First-principles data

* trigonal sulphur (S) in P3_221, #154, 3 GPa: PET-OMat-S+D3(BJ) (machine-learned potential) volume 19.7 Å³ per atom [lab value: S (Fddd) at ambient pressure: volume = 26.15 Å³/atom (293 K, diffraction)]